HSE06@PBE run on GaB5N4P2 (space group Cm, No. 8), 2 GPa finished: calculated band gap Eg = 1.54 eV
MACE-MPA-0 (machine-learned potential) run on LiPdAl2 (space group Fm-3m, No. 225) finished: lowest optical-branch frequency at the BZ center (negative for an imaginary mode) = 184.8 cm^-1
DFT (LDA) run on TaWC2 (space group R-3m, No. 166) finished: density of states N(E) averaged over approximately EF ± 0.2 eV = 0.372 states/eV per atom, average vF = 7.451 10⁵ m/s
DFT-PBE run on BaAgAs (space group P63/mmc, No. 194), under uniaxial strain of -1.5% in the [0001] direction finished: average lateral strain = 0.267 %
SevenNet-l3i5 (machine-learned potential) run on MgZn3Cd2O6 (space group Cm, No. 8), biaxially strained by -2% in the (100) plane finished: strain-induced change in total energy = 4.642 meV per atom, average in-plane normal stress (+ tensile, − compressive) = -2.692 GPa
DFT (LDA) run on NbMo2 (space group P-3m1, No. 164), using the WMo2 cell parameters finished: density of states N(E) averaged over approximately EF ± 0.2 eV = 0.512 states/eV per atom, average vF = 8.395 10⁵ m/s
PET-OMat-S (machine-learned potential) run on MnAg (space group R-3m, No. 166) (remark: not the ground state) finished: lowest optical-branch frequency at the BZ center (negative for an imaginary mode) = 102.7 cm^-1
PET-OMat-S+D3(BJ) (machine-learned potential) run on Ga2TeSe (space group R3m) finished: lowest optical-branch frequency at the BZ center (negative for an imaginary mode) = 46.16 cm^-1
DFT-PBE run on NbP (space group I41md, No. 109), biaxially strained by +1.5% in the (100) plane finished: lowest optical-branch frequency at the BZ center (negative for an imaginary mode) = 175.3 cm^-1
DFT (LDA) run on FeCo2Ni (space group P4/mmm) finished: magnetic moment per atom = 1.47 μB/atom
MACE-MPA-0 (machine-learned potential) run on HfZr3Ti2N6 (space group Amm2, No. 38), biaxially strained by +3% in the (001) plane finished: strain-induced change in total energy = 31.10 meV per atom, average in-plane normal stress (+ tensile, − compressive) = 13.60 GPa
DFT-PBE run on ordered Mg0.5Cd0.5S0.5Te0.5 (space group P3m1, No. 156), (0001) biaxial strain, ε∥ = +3%, ε⊥ = 0 finished: average nearest-neighbor distance = 2.617 Å, smallest first-neighbour distance of sulfur = 2.476 Å, distance from S to its farthest first-shell neighbor = 2.707 Å
GLLB-SC run on ordered Ga0.5Al0.5N (space group P3m1, No. 156) finished: calculated direct gap Eg,dir = 4.173 eV
PET-OMat-S (machine-learned potential) run on MnCoPd2 (space group Pmmm, No. 47), biaxially strained by +1.2% in the (100) plane finished: strain-induced change in total energy = 3.393 meV per atom, average in-plane normal stress (+ tensile, − compressive) = 3.182 GPa
DFT-PBEsol run on L10 CuNi (space group P4/mmm), +2% uniaxial strain along [100] finished: unit-cell edge length c = 3.496 Å, D_calc = 9.346 g/cm³, average nearest-neighbor distance = 2.470 Å, smallest first-neighbour distance of copper = 2.470 Å, distance from Cu to its farthest first-shell neighbor = 2.515 Å, average lateral strain = -0.689 %
GW (G0W0@PBE) run on h-BN (space group P63/mmc), -2% uniaxial strain along [11-20] finished: calculated direct gap Eg,dir = 5.223 eV [experiment: BN (hexagonal (h-BN), P63/mmc): smallest direct gap 6.4 eV (film, 300 K, photocurrent spectroscopy)]
DFT-PBEsol run on Sr2HfZrO6 (space group Pmm2), at 12 GPa finished: cell parameter a = 4.021 Å, unit-cell parameter b = 8.053 Å, unit-cell edge length c = 4.045 Å, D_calc = 6.857 g/cm³, average nearest-neighbor distance = 2.136 Å, smallest first-neighbour distance of oxygen = 1.980 Å
PBE+D3(BJ) run on NbSbI (space group R3m) finished: formation energy = -0.13 eV per atom
DFT-PBEsol run on CO2 (space group Ima2), -2% biaxial strain in the (010) plane finished: distance from C to its farthest first-shell neighbor = 1.403 Å, out-of-plane strain normal to (010) = 2.681 %
PET-OMat-S (machine-learned potential) run on MnFePt2 (space group I-4m2, No. 119) (remark: not the ground state) finished: polycrystalline shear modulus in the Voigt-Reuss-Hill approximation = 105.5 GPa, E_Hill = 283.1 GPa, elastic stiffness constant C11 = 373.7 GPa, elastic stiffness constant C12 = 286.6 GPa, elastic stiffness constant C13 = 240.0 GPa, elastic stiffness constant C33 = 403.1 GPa
GW (G0W0@PBE) run on Pb2ZrSnSe6 (space group Cm, No. 8) finished: calculated direct gap Eg,dir = 1.583 eV
PBE+U run on Na2Ni2Si2O7 (space group Ama2, No. 40) finished: magnetic moment per atom = 0.31 μB/atom
DFT-PBE run on Al3CoN (space group R3m, No. 160) finished: cell volume per atom = 13.1 A^3/atom
r2SCAN+rVV10 run on magnetite (Fe3O4) finished: density of states N(E) averaged over approximately EF ± 0.4 eV = 0.475 states/eV per atom, spin polarisation in the vicinity of the Fermi level = -72.98 %, largest local spin magnetic moment μ_spin = 3.789 μB [experiment: ordered moment 3.82 μB (single crystal, for Fe, 298 K, A (tetrahedral) site, 1.2% Ti, room temperature uncertain)]
DFT-PBEsol run on half-Heusler HfPtGe (space group F-43m) (remark: without LO-TO splitting) finished: highest Γ-point phonon frequency = 184 cm^-1
DFT (LDA) run on IrPt2NiSi4 (space group Pm), +3% biaxial strain in the (100) plane finished: distance from Ni to its farthest first-shell neighbor = 2.994 Å, out-of-plane strain normal to (100) = -2.193 %
PBE+D3 run on ordered Ga0.75Al0.25P (space group Amm2, No. 38) (remark: doubtful: the cell isn't fully relaxed) finished: calculated band gap Eg = 1.56 eV
AM05 run on Ba3SnTi2O9 (space group P4/mmm, No. 123), 16 GPa finished: calculated direct gap Eg,dir = 1.985 eV
LAK run on FePtNi2 (space group Pmma, No. 51), biaxially strained by -1.5% in the (100) plane finished: magnetic moment per atom = 1.32 μB/atom
GFN1-xTB (tight binding) run on ZrTi5N6 (space group C2/m), +0.5% uniaxial strain along [100] finished: cell volume per atom = 9.3 A^3/atom
DFT-PBEsol run on CeOSe (space group F-43m, No. 216) (remark: without LO-TO splitting) finished: highest Γ-point phonon frequency = 229 cm^-1
LDA+U run on Sr2ZrTiO6 (space group Pmm2) (remark: doubtful: it includes the strain energy of another functional's geometry) finished: ΔE (vs. P4/mmm phase) = 0.95 meV per atom